DFT results

Crystal  Space group  measured  Theory  ΔH_f [eV per atom]
Ba2HgH6  I4/mmm  -  DFT-r2SCAN  -0.35
CdI2-type ZrTe2  -  formation enthalpy = -294.1 kJ/mol (powder, 298.15 K, fluorine combustion calorimetry)  rVV10  -0.84